[r2SCAN meta-GGA] Zn3CdC4N8 [R-3m]: volume = 11.3 Å³/atom
[DFT (PBEsol)] Ca2Nb2O7 [Cmc21, No. 36]: lowest optical phonon at the zone centre (negative if imaginary) = 62.02 cm⁻¹, mean electronic relative permittivity = 4.834, long-wavelength refractive index (mean over directions) = 2.199; vs experiment: Ca2Nb2O7 (phase not stated): refractive index = 2.16 (single crystal, middle principal value)
[HSE06 hybrid DFT] YNbO4 [P2/c, No. 13], +2.4% strain along the [100] axis, no transverse cell relaxation: calculated smallest direct gap = 5.410 eV, energy relative to the unstrained cell = 6.879 meV/atom, uniaxial stress, positive in tension = 7.478 GPa; vs experiment: YNbO4 (C2/c): optical gap = 4.4 eV (at an unstated temperature, from Tauc plots of transmittance, on a single crystal)
[r2SCAN meta-GGA] Zn6TiO8 [Fm-3m, No. 225], -1.5% uniaxial strain parallel to [111]: lattice constant a = 8.509 Å, density = 6.128 g/cm³, mean distance to the nearest neighbour = 2.046 Å, shortest distance from Ti to its first shell of neighbours = 1.964 Å, longest distance from Ti to its first shell of neighbours = 1.964 Å, mean transverse strain = 0.461 %